DFT results

[HSE06 hybrid DFT] KScS2 in P6_3/mmc, hexagonal: theoretical density = 2.674 g/cc, mean nearest-neighbor separation = 2.744 Å, unit-cell edge length a = 3.819 Å, unit-cell parameter c = 14.57 Å, K-site bond length averaged over the 6 nearest neighbours = 3.146 Å
[HSE06 hybrid DFT] LaYGeN2O2 in P3m1: theoretical density = 5.059 g/cc, mean nearest-neighbor separation = 2.022 Å, unit-cell edge length a = 3.858 Å, unit-cell parameter c = 9.179 Å
[DFT (PBEsol)] Au2Sn2Te3 in Cmce, orthorhombic: theoretical density = 8.849 g/cc, mean nearest-neighbor separation = 2.754 Å, unit-cell edge length a = 7.714 Å, b-axis lattice constant = 10.87 Å, unit-cell parameter c = 9.077 Å, Au-site bond length averaged over the 7 nearest neighbours = 3.169 Å
[r2SCAN meta-GGA] Zr3Ru2Si4 in C2/m: theoretical density = 6.603 g/cc, mean nearest-neighbor separation = 2.484 Å, unit-cell edge length a = 10.17 Å, b-axis lattice constant = 4.019 Å, unit-cell parameter c = 7.714 Å, lattice parameter β (conventional cell) = 110.3 degrees
[r2SCAN meta-GGA] Zn7CuO8 in P4/mmm: theoretical density = 6.972 g/cc, mean nearest-neighbor separation = 2.109 Å, unit-cell edge length a = 4.274 Å, unit-cell parameter c = 8.466 Å, Zn-site bond length averaged over the 6 nearest neighbours = 2.131 Å
[r2SCAN meta-GGA] Zn6NAsBi2 in Fm-3m, cubic: theoretical density = 7.886 g/cc, mean nearest-neighbor separation = 2.332 Å, unit-cell edge length a = 9.115 Å, Zn-site bond distance averaged over the first neighbor shell = 2.051 Å
[r2SCAN meta-GGA] TiAlMo5 in Fmm2, orthorhombic: theoretical density = 8.443 g/cc, mean nearest-neighbor separation = 2.698 Å, unit-cell parameter c = 30.73 Å, Al-site bond length averaged over the 8 nearest neighbours = 2.708 Å
[r2SCAN meta-GGA] In2GaBN4 in I-42m, tetragonal: theoretical density = 6.581 g/cc, mean nearest-neighbor separation = 1.802 Å, unit-cell edge length a = 4.472 Å, unit-cell parameter c = 9.242 Å, N-site bond distance averaged over the first neighbor shell = 1.628 Å
[DFT (PBEsol)] ZnHg3S2Se2 in Fmm2, orthorhombic: theoretical density = 7.261 g/cc, mean nearest-neighbor separation = 2.449 Å, unit-cell edge length a = 8.284 Å, b-axis lattice constant = 8.354 Å, unit-cell parameter c = 11.76 Å, Zn-site bond length averaged over the 4 nearest neighbours = 2.390 Å
[r2SCAN meta-GGA] wurtzite-derived ZnSiN2: theoretical density = 4.901 g/cc, mean nearest-neighbor separation = 1.813 Å, unit-cell edge length a = 5.238 Å, b-axis lattice constant = 6.256 Å, unit-cell parameter c = 5.025 Å, Si-site bond length averaged over the 4 nearest neighbours = 1.745 Å; vs experimental value: a = 5.246, b = 6.28, c = 5.022 Å (powder XRD, on the paper's own axes)
[r2SCAN meta-GGA] MgZr3C in Pm-3m, cubic: theoretical density = 5.300 g/cc, mean nearest-neighbor separation = 2.489 Å, unit-cell edge length a = 4.597 Å, C-site bond length averaged over the 6 nearest neighbours = 2.298 Å
[DFT (PBEsol)] KLuS2 in P6_3/mmc, hexagonal: theoretical density = 4.824 g/cc, mean nearest-neighbor separation = 2.794 Å, unit-cell edge length a = 3.903 Å, unit-cell parameter c = 14.52 Å, Lu-site bond length averaged over the 6 nearest neighbours = 2.681 Å
[rVV10] C32H26P2O4 in P-1, triclinic: theoretical density = 1.477 g/cc, mean nearest-neighbor separation = 1.195 Å, unit-cell edge length a = 5.137 Å, b-axis lattice constant = 8.966 Å, unit-cell parameter c = 14.14 Å, P-site bond length averaged over the 3 nearest neighbours = 1.834 Å
[r2SCAN meta-GGA] ordered PbS0.5Se0.5 in R-3m, rhombohedral: theoretical density = 7.780 g/cc, mean nearest-neighbor separation = 3.020 Å, unit-cell edge length a = 4.297 Å, unit-cell parameter c = 21.04 Å, shortest Pb nearest-neighbor distance = 3.001 Å
[r2SCAN meta-GGA] MgTi3Ni4 in R-3m, rhombohedral: theoretical density = 6.200 g/cc, mean nearest-neighbor separation = 2.498 Å, unit-cell edge length a = 4.230 Å, unit-cell parameter c = 20.88 Å, Ni-site bond length averaged over the 14 nearest neighbours = 2.775 Å
[DFT (PBEsol)] IrRh2Co2Pt3 in Fmmm, orthorhombic: theoretical density = 16.93 g/cc, mean nearest-neighbor separation = 2.670 Å, unit-cell edge length a = 7.546 Å, b-axis lattice constant = 7.555 Å, unit-cell parameter c = 7.578 Å, Pt-site bond length averaged over the 12 nearest neighbours = 2.673 Å
[DFT (PBEsol)] BaLiNiF6 in C2: theoretical density = 4.133 g/cc, mean nearest-neighbor separation = 1.948 Å, unit-cell edge length a = 5.280 Å, b-axis lattice constant = 8.774 Å, unit-cell parameter c = 5.498 Å, lattice parameter β (conventional cell) = 91.29 degrees
[HSE06 hybrid DFT] CsKPH5 in Cm, monoclinic: theoretical density = 2.086 g/cc, mean nearest-neighbor separation = 2.035 Å, unit-cell edge length a = 8.073 Å, b-axis lattice constant = 4.342 Å, unit-cell parameter c = 9.453 Å, lattice parameter β (conventional cell) = 92.16 degrees
[HSE06 hybrid DFT] Mg3Cd2HgSe6 in P3m1, trigonal: theoretical density = 4.849 g/cc, mean nearest-neighbor separation = 2.606 Å, unit-cell edge length a = 4.293 Å, unit-cell parameter c = 20.86 Å, Hg-site bond length averaged over the 4 nearest neighbours = 2.662 Å
[r2SCAN meta-GGA] Ti4FeNi3 in P4/mmm, tetragonal: theoretical density = 6.658 g/cc, mean nearest-neighbor separation = 2.570 Å, unit-cell edge length a = 2.951 Å, unit-cell parameter c = 12.12 Å, Ni-site bond length averaged over the 12 nearest neighbours = 2.709 Å
[DFT (PBEsol)] Ba3Ga2Ge2 in Immm, orthorhombic: theoretical density = 5.518 g/cc, mean nearest-neighbor separation = 2.917 Å, unit-cell edge length a = 4.282 Å, b-axis lattice constant = 4.978 Å, unit-cell parameter c = 19.67 Å, Ga-site bond length averaged over the 3 nearest neighbours = 2.532 Å
[HSE06 hybrid DFT] InTlF6 in R-3, rhombohedral: theoretical density = 5.397 g/cc, mean nearest-neighbor separation = 2.092 Å, unit-cell edge length a = 5.593 Å, unit-cell parameter c = 14.76 Å, Tl-site bond length averaged over the 6 nearest neighbours = 2.160 Å
[DFT (PBEsol)] Rh5Ge in C2/m, monoclinic: theoretical density = 11.97 g/cc, mean nearest-neighbor separation = 2.665 Å, unit-cell edge length a = 4.644 Å, b-axis lattice constant = 8.062 Å, unit-cell parameter c = 4.618 Å, lattice parameter β (conventional cell) = 109.6 degrees
[HSE06 hybrid DFT] vacancy-ordered double perovskite Cs2TeCl6 in Fm-3m, cubic: theoretical density = 3.264 g/cc, mean nearest-neighbor separation = 2.818 Å, unit-cell edge length a = 10.72 Å, Cl-site bond distance averaged over the first neighbor shell = 2.539 Å; vs experimental value: density 3.51 g/cm³ (cubic), a = 10.47 Å (K2PtCl6 type (J1_1))
[DFT (PBEsol)] CuGaTi2S6 in R3: theoretical density = 4.069 g/cc, mean nearest-neighbor separation = 2.359 Å, unit-cell edge length a = 6.012 Å, unit-cell parameter c = 16.48 Å, S-site bond distance averaged over the first neighbor shell = 2.410 Å
[r2SCAN meta-GGA] Y2Ga2Ge2N in I4/mmm, tetragonal: theoretical density = 6.013 g/cc, mean nearest-neighbor separation = 2.383 Å, unit-cell edge length a = 4.267 Å, unit-cell parameter c = 14.46 Å, Ga-site bond length averaged over the 2 nearest neighbours = 2.134 Å
[HSE06 hybrid DFT] Li6PO5I in F-43m, +2% biaxial strain in the (001) plane: theoretical density = 3.050 g/cc, mean nearest-neighbor separation = 1.878 Å, minimum first-shell distance around I = 2.986 Å, distance from I to its farthest first-shell neighbor = 3.032 Å, perpendicular strain ε⊥ along the (001) normal = -1.273 %
[DFT (PBEsol)] NaP3 in C2/m, monoclinic: theoretical density = 1.636 g/cc, mean nearest-neighbor separation = 2.237 Å, unit-cell edge length a = 9.457 Å, b-axis lattice constant = 4.526 Å, P-site bond distance averaged over the first neighbor shell = 1.985 Å
[r2SCAN meta-GGA] Hg2Mn2SeTe3 in P3m1, trigonal: theoretical density = 6.229 g/cc, mean nearest-neighbor separation = 2.727 Å, unit-cell edge length a = 4.514 Å, unit-cell parameter c = 14.70 Å, Mn-site bond length averaged over the 4 nearest neighbours = 2.753 Å
[rev-vdW-DF2] Cr2Te2BrI in Pmm2, orthorhombic, spins alternating (110) planes: theoretical density = 5.641 g/cc, mean nearest-neighbor separation = 2.650 Å
[DFT (PBEsol)] Mn2Rh3As in P-3m1: theoretical density = 9.988 g/cc, mean nearest-neighbor separation = 2.592 Å, unit-cell edge length a = 4.255 Å, unit-cell parameter c = 5.233 Å, As-site bond length averaged over the 8 nearest neighbours = 2.600 Å
[DFT (PBEsol)] Ni2Ru in P2/m: theoretical density = 10.56 g/cc, mean nearest-neighbor separation = 2.486 Å, unit-cell edge length a = 4.382 Å, b-axis lattice constant = 2.536 Å, unit-cell parameter c = 6.183 Å, lattice parameter β (conventional cell) = 90.45 degrees